formula, symmetry, system, lab value, functional, remark, result
Zr3Ge3N8, "R-3m, #166", -, -, PBEsol, -, mean long-wavelength refractive index 3.067
Sn3PtS6Se2, P3m1, +1.2% uniaxial strain along [11-20], -, HSE12, -, calculated band-gap energy 1.12 eV
Na2Li2TiO4, C2/m, -, -, PBEsol, doubtful, CBM effective mass 1.77 m0
Ta2O5 (ditantalum pentoxide), "Cmmm, #65", biaxially strained by +2% in the (001) plane, unstrained Ta2O5 (Pmmm): volume = 12.73 Å³/atom (diffraction), r2SCAN, -, average volume per atom 14.3 Å³ per atom
SiH3Cl (silyl chloride), "Cmc21, #36", P = 4 GPa, -, LDA, -, lowest ω_opt(Γ) (< 0 if imaginary) 77.17 cm^-1
CuAsS2, "Pnma, #62", -, -, r2SCAN+D3(BJ), -, reciprocal of the direction-averaged inverse hole effective mass 1.019 m0
K2Li2STe, "P4mm, #99", -, -, r2SCAN, -, highest Γ-point phonon frequency of the simulation cell 402.5 cm^-1
HfZrGeP, "R3m, #160", -, -, HISS, -, density of states within about 0.2 eV of the Fermi energy 0.503 states/eV per atom; average vF 3.945 10⁵ m/s